First-principles data

Crystal, Space group, Case, experiment, Functional, Result
NbVO5, "P4/nmm, tetragonal", -0.75% [100] uniaxial strain, -, r²SCAN+rVV10, hole eff. mass (directional harmonic avg.) 2.200 m0
InVHf2, "P4/mmm, tetragonal", -, -, N12, lowest optical-branch frequency at the BZ center (negative for an imaginary mode) 103.3 cm-1; optical reflectivity at a wavelength of 589 nm 56.08 %; real part of the complex refractive index at 589 nm 4.783; k at 589 nm 3.181; real part of the complex refractive index at 193 nm 1.049; k at 193 nm 2.041
BaBiO3, Pm-3m, at 4.5 GPa, BaBiO3 (C2/m) at ambient pressure: volume 16.35 Å³/atom (diffraction), MACE-MPA-0 (machine-learned potential), cell volume per atom 16.7 Å3/atom
Zn2GeTe4, "I-42m, tetragonal", -, -, DFT-PBEsol, cell volume per atom 29.7 Å3/atom
Hg3S2Te, "P63mc, hexagonal", -, -, DFT-PBEsol, E_form -0.12 eV/atom
GaNi6Mg, "P4/mmm, tetragonal", -, -, DFT-PBEsol, E_form -0.18 eV/atom
AgRh5, "Cmmm, orthorhombic", -, -, BEEF-vdW, E_form 0.18 eV/atom
RbDySe2, "R-3m, rhombohedral", -, -, MACE-MPA-0 (machine-learned potential), E_form -1.75 eV/atom